Calculations on β′-ZnCu with GGA-PBE yield a volume per atom of 13.1 Å^3/atom. As measured, it has a volume of 12.77 Å³/atom (diffraction). Calculations on Ti3HfSi4 (P21/m) (-1.5% uniaxial strain along [100]) with MACE-MPA-0 (machine-learned potential) yield a volume per atom of 15.3 Å^3/atom. Calculations on Au2MgC2 (P-3m1) with GGA-PBE yield a volume per atom of 14.5 Å^3/atom. With Stillinger-Weber (force field), we obtain for Zn2SeTe (P3m1) a volume per atom of 25.6 Å^3/atom. Calculations on Ir3CoHf4Sb4 (P-43m) (-1.5% uniaxial strain along [111]) with MACE-MPA-0 (machine-learned potential) yield a volume per atom of 20.4 Å^3/atom. With PET-OMat-S+D3(BJ) (machine-learned potential), we obtain for Cd4GeS6 (Cc) a volume per atom of 23.3 Å^3/atom. When it is measured, the volume is 23.09 Å³/atom (diffraction). Calculations on WNbS4 (Cm) (-1% biaxial strain in the (100) plane) with PBE+D3(BJ) yield a volume per atom of 17.5 Å^3/atom. Calculations on Ni2FeMn (Pmmm) (-2% biaxial strain in the (001) plane) with GGA-PBEsol yield a volume per atom of 10.6 Å^3/atom. Calculations on hexagonal CuSe (+2% biaxial strain in the (0001) plane) with PET-MAD-S 1.6 (machine-learned potential) yield a volume per atom of 20.5 Å^3/atom. In the lab, unstrained CuSe (P63/mmc) shows a volume of 19.31 Å³/atom (diffraction). With LDA, we obtain for Co4GeSi (P-6m2) (at 6 GPa) a volume per atom of 10.3 Å^3/atom. With GGA-PBEsol, we obtain for FeSi2 (Fm-3m) a volume per atom of 12.7 Å^3/atom. In experiments on FeSi2 (P4/mmm), the volume is 12.88 Å³/atom (diffraction). Calculations on Ir2TiHfSi4 (Pm) (+1% biaxial strain in the (001) plane) with PET-MAD-S 1.6 (machine-learned potential) yield a volume per atom of 15.0 Å^3/atom. With PET-MAD-S 1.6 (machine-learned potential), we obtain for wurtzite ZnS (P63mc) a volume per atom of 19.6 Å^3/atom. In experiments on it, the volume is 19.81 Å³/atom (diffraction). With r2SCAN+D3(BJ), we obtain for W4S5Se3 (Cm) (Cm order with 35% unlike pairs) a volume per atom of 18.9 Å^3/atom. With rev-vdW-DF2, we obtain for TaWSe3Te (P3m1) (+1% uniaxial strain along [1-100]) a volume per atom of 22.7 Å^3/atom. With MACE-MPA-0 (machine-learned potential), we obtain for CuCrS2 (R3m) a volume per atom of 16.7 Å^3/atom. As measured, CuCrS2 (R3m) has a volume of 16.35 Å³/atom (diffraction). Calculations on AlGaCo2 (P4/mmm) (+2% uniaxial strain along [110]) with GGA-PBEsol yield a volume per atom of 11.5 Å^3/atom. With PET-OMAD-S (machine-learned potential), we obtain for NbTa5N6 (P-6) (-2.4% uniaxial strain along [11-20]) a volume per atom of 11.1 Å^3/atom. Calculations on AlGa2As3 (Imm2) (+0.8% biaxial strain in the (001) plane) with GFN1-xTB (tight binding) yield a volume per atom of 23.4 Å^3/atom. Calculations on TaVSi2 (Pmmm) with LAK yield a volume per atom of 14.5 Å^3/atom. With MACE-MPA-0+D3(BJ) (machine-learned potential), we obtain for ScBiO3 (R3c) a volume per atom of 13.8 Å^3/atom. As measured, ScBiO3 (C2) has a volume of 13.73 Å³/atom (diffraction). Calculations on GaInN2 (P3m1) (P3m1 order with 38% unlike pairs) with MACE-MPA-0+D3(BJ) (machine-learned potential) yield a volume per atom of 13.5 Å^3/atom. Calculations on SnHgN2 (P-6m2) with PBE+D3(BJ) yield a volume per atom of 17.8 Å^3/atom. With GGA-PBEsol, we obtain for Ir3La (R-3m) (+1% uniaxial strain along [1-100]) a volume per atom of 18.2 Å^3/atom.